According to optB88-vdW, C14H10 (P21) (at 6 GPa) has a volume of 8 Å³/atom. As measured, C14H10 (P21) at ambient pressure has a volume of 10.09 Å³/atom (diffraction).
According to HSE06, Rb₂SeCl₆ (Fm3̄m) has a volume of 29 Å³/atom. Experimentally, Rb2SeCl6 (Fm-3m) has a volume of 27.59 Å³/atom (diffraction).
At the r²SCAN level, Cd2Mg6S5Te3 (P3m1) (+0.5% biaxial strain in the (0001) plane) shows a volume of 27 Å³/atom.
At the PBEsol level, Pt2AgCu2 (I4mm) shows a volume of 14 Å³/atom.
According to PBEsol, LaPt4CuGa2 (C2/m) (+1.5% biaxial strain in the (001) plane) (remark: doubtful: it relaxed to a cell whose proportions differ from the given one's by over 8%) has a volume of 17 Å³/atom.
At the PBEsol level, ScTiP₂ (scandium titanium phosphide) (R3̄m) shows a volume of 16 Å³/atom.
At the PBEsol level, intermetallic TaRh₂Co (Ama2) shows a volume of 13 Å³/atom.
According to r2SCAN+rVV10, C2Cl4N3P (Cmcm) has a volume of 19 Å³/atom.
At the PBEsol level, Zn₃Se₂Te (I4̄m2) (+2% [100] uniaxial strain) shows a volume of 24 Å³/atom.
According to PBEsol, intermetallic CaLaYCu₆ (P6/mmm) has a volume of 19 Å³/atom.
At the PET-OMat-S (machine-learned potential) level, intermetallic WTa₅Al₂ (P4̄m2) shows a volume of 17 Å³/atom.
At the r²SCAN level, Ga₃Al₂P₄Sb (R3m) (-2.25% (112̄0) biaxial strain) shows a volume of 21 Å³/atom.
At the MACE-MPA-0 (machine-learned potential) level, GeZr₃O₈ (P4̄m2) shows a volume of 11 Å³/atom. Measurements on GeZr3O8 (I-42m) find a volume of 10.91 Å³/atom (diffraction).
According to rMS-RPBEl, Cd₂Hg₂STe₃ (P3m1) (+0.5% (0001) biaxial strain) has a volume of 34 Å³/atom.
According to r²SCAN, In₈N₃As₄Sb (P3m1) has a volume of 24 Å³/atom.
At the SevenNet-0 (machine-learned potential) level, intermetallic Ti₄FeCu₃ (P4/mmm) (remark: doubtful: it relaxed to a cell whose proportions differ from the given one's by over 8%) shows a volume of 14 Å³/atom.
At the rigid-ion Morse (force field) level, SnSi₃O₈ (Immm) (-0.75% [100] uniaxial strain) shows a volume of 9 Å³/atom.
At the PET-OMAD-S (machine-learned potential) level, intermetallic Ti₃Ga₃Al₂ (Pmmm) shows a volume of 15 Å³/atom.
According to SevenNet-l3i5+D3(BJ) (machine-learned potential), C₄H₉Cl₂F₃O₃PTeSb (P2₁/c) has a volume of 13 Å³/atom.
According to r²SCAN, KOsO3 (Pm-3m) has a volume of 12 Å³/atom.
According to HSE06, pyrite-type GeN₂ (Pa3̄) (-1% [111] uniaxial strain) has a volume of 8 Å³/atom.
At the r²SCAN level, KHgTlCl₆ (potassium mercury thallium chloride) (P312) shows a volume of 31 Å³/atom.
At the PBEsol level, Zr₂NiS₄ (zirconium nickel sulfide) (Cm) shows a volume of 19 Å³/atom.
At the mBEEF level, PbSiTeO₆ (P6̄c2) shows a volume of 13 Å³/atom.
According to rev-vdW-DF2, NbPt₄S₆Se₄ (P3m1) (+0.8% [112̄0] uniaxial strain) has a volume of 20 Å³/atom.
According to GFN1-xTB (tight binding), WS2 (P-6m2) (at 0.5 GPa) (remark: doubtful: it relaxed to a cell whose proportions differ from the given one's by over 8%) has a volume of 17 Å³/atom. When WS2 (R3m) at ambient pressure is measured, the volume is 17.74 Å³/atom (diffraction).
At the PBEsol level, NaBeAs (P63/mmc) shows a volume of 19 Å³/atom. Measurements on it find a volume of 18.85 Å³/atom (diffraction).
At the r2SCAN+rVV10 level, NiAs-type IrSn (3 GPa) shows a volume of 19 Å³/atom. As measured, IrSn (P63/mmc) at ambient pressure has a volume of 19.05 Å³/atom (diffraction).
At the HSE06 level, FeSi5 (I4/mcm) shows a volume of 13 Å³/atom.
According to r²SCAN, TiPtSi₂ (titanium platinum silicide) (Pmmm) (-1% [010] uniaxial strain) has a volume of 14 Å³/atom.
According to PBEsol, TaNbTe₈ (tantalum niobium telluride) (P422) has a volume of 28 Å³/atom.
According to HISS+SOC, Pd₂AuTe₆ (palladium gold telluride) (P3̄1m) has a volume of 25 Å³/atom.